Simulation summary

crystal, symmetry, case, method, remark, result, observed
cubic PuSi3, Pm-3m, -, HSE06, not the ground state, volume per atom 16.7 Å^3/atom, -
rhombohedral NaLuTe2, R-3m, -, HSE06, -, formation enthalpy -1.48 eV per atom, -
CaBi2ZrO6, R3, -, QSGW, -, computed min. direct gap 5.226 eV; 50th-percentile optical transition energy 8.374 eV, -
Rh3MnAs4, Pm, -, PBEsol, without LO-TO splitting, highest optical phonon frequency at Γ 304 cm⁻¹, -
NbAgCu4, F-43m, -, r2SCAN+rVV10, -, computed VBM–CBM gap 0.00 eV, -
orthorhombic In2Ga3As5, Imm2, "+3% biaxial strain in (001), no Poisson relaxation", MACE-MPA-0 (machine-learned potential), -, strain energy 16.19 meV/atom; direction-averaged in-plane stress σ_ip (positive for tension) 3.114 GPa, -
triclinic C40H42, P-1, under 1 GPa pressure, mBEEF, -, average electron effective mass 2.87 m0, -
tetragonal Pt9AuSn2, P4/mmm, +1% equibiaxial strain in (001), PBEsol, -, D(E) averaged from about 0.4 eV below to about 0.4 eV above E_F 0.802 states/eV per atom; direction-averaged in-plane stress σ_ip (positive for tension) 1.799 GPa, -
rhombohedral Sc2Se2Te, R3m, -, optPBE-vdW, without LO-TO splitting, highest optical phonon frequency at Γ 268 cm⁻¹, -
rhombohedral MgMn4Ga3, R-3m, -, PBEsol, -, D(E) averaged from about 0.2 eV below to about 0.2 eV above E_F 0.662 states/eV per atom; spin polarization P close to the Fermi level -53.49 %; largest local magnetic moment (spin contribution) 2.144 Bohr magnetons, -
monoclinic Fe2CoMn3, P2/m, -0.5% equibiaxial strain in (010), PBEsol, -, a-axis lattice constant 4.210 Å; b-axis lattice constant 2.429 Å; unit-cell edge length c 5.931 Å; density 9.183 g/cm^3; mean NN distance 2.407 Å; smallest first-neighbour distance of cobalt 2.422 Å, -
rhombohedral SrCa3Pt2Pd, R3m, "R3m ordering, 50% unlike pairs", r2SCAN+SOC, -, D(E) averaged from about 0.4 eV below to about 0.4 eV above E_F 0.302 states/eV per atom, -
monoclinic PbZrO3, P2_1/m, "+2.4% strain along the [010] axis, no transverse cell relaxation", PBEsol, doubtful, directional harmonic mean hole mass ⟨1/m_h*⟩⁻¹ 1.087 m0, -
orthorhombic BiNbO4, Cmc2_1, -, r2SCAN, -, longest Nb bond length in the first coordination shell 2.193 Å, -
hexagonal VSi2, -, uniaxially strained by -1% along [0001], TPSS, -, computed VBM–CBM gap 0.00 eV, "unstrained VSi2 (P6222): band gap = 0 eV (a metal, no gap)"
trigonal Sb2AgTe4, P3m1, -, rev-vdW-DF2, -, volume per atom 31.5 Å^3/atom, -
NbW3S4Se4, P-6m2, -, HSE06+D3(BJ), -, D(E) averaged from about 0.4 eV below to about 0.4 eV above E_F 0.161 states/eV per atom, -
trigonal Hf2NbTe6, P-31m, "P-31m ordering, 67% unlike pairs", HSE06+D3(BJ), -, D(E) averaged from about 0.4 eV below to about 0.4 eV above E_F 0.375 states/eV per atom, -
monoclinic La6HfSc2, C2/m, "C2/m ordering, 33% unlike pairs", r2SCAN, -, D(E) averaged from about 0.4 eV below to about 0.4 eV above E_F 1.239 states/eV per atom, -
tetragonal Ti2MoGa2, P4/mbm, -, r2SCAN, -, D(E) averaged from about 0.2 eV below to about 0.2 eV above E_F 0.607 states/eV per atom, -
tetragonal AgNi2AlTe4, I-42m, -, MS-PBEl, -, D(E) averaged from about 0.2 eV below to about 0.2 eV above E_F 0.658 states/eV per atom, -
tetragonal MnNi6Al, P4/mmm, -, MS1, -, net magnetization 0.83 μB/atom, "MnNi6Al (alloy, Pm-3m): saturation moment per atom = 0.4662 μB (vibrating sample magnetometer down to 4.2 K)"
triclinic C18H12AgS12, P-1, -, rVV10, -, D(E) averaged from about 0.4 eV below to about 0.4 eV above E_F 0.139 states/eV per atom; polycrystalline shear modulus in the Voigt-Reuss-Hill approximation 8.63 GPa; isotropic Young's modulus in the Voigt–Reuss–Hill (VRH) scheme 22.51 GPa; ν_VRH 0.305, -
hexagonal CaNiSi2, P6_3/mmc, "+2% strain along the [0001] axis, no transverse cell relaxation", HSE06, -, computed VBM–CBM gap 0.00 eV, -
NiSn, C2/m, -, HISS, -, volume per atom 16.0 Å^3/atom, NiSn (P63/mmc): volume = 18.18 Å³/atom (diffraction)
hexagonal MnSiN2, P6_3/mmc, constrained to the MnCN2 lattice, r2SCAN, -, net magnetization 0.84 μB/atom, -
rhombohedral Ru3Ir2Ni2, R-3m, -, r2SCAN+rVV10, -, computed VBM–CBM gap 0.00 eV, -
trigonal IrC6N6H3, P-31m, -, HSE06, doubtful, average electron effective mass 1.11 m0, -
orthorhombic CdBe4S3Te2, Imm2, -, r2SCAN, -, average electron effective mass 0.62 m0, -
monoclinic Zr2SOH2Br2, Pm, under +3.6% shear between [100] and [010], r2SCAN+rVV10, -, photon energy at which the absorption coefficient reaches 10 μm⁻¹ 2.964 eV; reflectivity at 589 nm 21.71 %; real part of the complex refractive index at 589 nm 2.745; optical extinction coefficient at a wavelength of 589 nm 0.000; real part of the complex refractive index at 193 nm 2.131; optical extinction coefficient at a wavelength of 193 nm 1.767, -
tetragonal ZnIn2PbAs4, I-42m, -, PET-OMat-S (machine-learned potential), without LO-TO splitting, highest optical phonon frequency at Γ 212 cm⁻¹, -
orthorhombic MoCoGe, Pnma, -, MACE-MPA-0 (machine-learned potential), without LO-TO splitting, highest optical phonon frequency at Γ 263 cm⁻¹, -